Measurements on MgS (Fm-3m) find a volume of 17.61 Å³/atom (diffraction). r2SCAN gives wurtzite MgS (B4-type starting model) a volume per atom of 23 A^3/atom. MACE-MPA-0 (machine-learned potential) gives MnNi6Cu (P4/mmm) a polycrystalline shear modulus in the Voigt-Reuss-Hill approximation of 87.07 GPa, a Hill Young's modulus E_H of 224.5 GPa, a c11 of 253.4 GPa, a c12 of 146.8 GPa, a c13 of 139.5 GPa and a c33 of 242.4 GPa. vdW-DF-cx gives LaYSc2O6 (P4/mmm) a hole conductivity effective mass (directional harmonic mean) of 0.716 m_e. GLLB-SC gives Pb2SiS4 (P2_1/m) (remark: doubtful) a hole conductivity effective mass (directional harmonic mean) of 0.696 m_e. r2SCAN predicts that C4H10Cl2N6O4Zn (P2_1/c) (at a pressure of 2 GPa) (remark: doubtful: two programs disagree under PBEsol) has a (V − V_0)/V_0 of -8.515 %. r2SCAN+rVV10 predicts that Sn4H8N2S2 (C2/c) ((001)-plane biaxial strain: -2%) has a lattice parameter along the a axis of 13.99 Å, a unit cell dimension b of 5.437 Å, a c of 13.44 Å, a crystal density of 3.777 g/cm^3, an average nearest-neighbor distance ⟨d_NN⟩ of 1.769 Å and a shortest H nearest-neighbour distance of 1.705 Å. Measurements on unstrained Ta4N5 (I4/m) find a = 6.835, c = 4.272 Å. r2SCAN predicts that Ta4N5 (I4/m) (-3% [100] uniaxial strain) has a c of 4.292 Å, a crystal density of 13.29 g/cm^3, an average nearest-neighbor distance ⟨d_NN⟩ of 2.094 Å, a shortest Ta nearest-neighbour distance of 2.040 Å, a maximum distance from Ta to its first-shell neighbors of 2.206 Å and a mean transverse normal strain of 0.636 %. MACE-MPA-0 (machine-learned potential) gives Mn2CoAuSb2 (P-4m2) a bulk elastic modulus of 100 GPa. vdW-DF-C09 gives ordered TiS0.8Se1.2 (Cm) (Cm site ordering, fraction of unlike pairs = 47%) (remark: doubtful: it includes the strain energy of another functional's geometry) an E − E(C2/m order, 53% unlike pairs) of -1.983 meV per atom. HSE06 gives Mg2CuScSe4 (I-4) (at a pressure of 6 GPa) a calculated minimum vertical band gap of 3.348 eV and a hole conductivity effective mass (directional harmonic mean) of 1.465 m_e. SevenNet-l3i5 (machine-learned potential) predicts that RbKNaSb (P6_3mc) (remark: without LO-TO splitting) has a maximum zone-center phonon frequency (no LO-TO splitting) of 138 1/cm. BEEF-vdW gives Nb8Rh (I4/mmm) an electronic density of states near the Fermi level (within about 0.2 eV) of 0.902 states/eV per atom.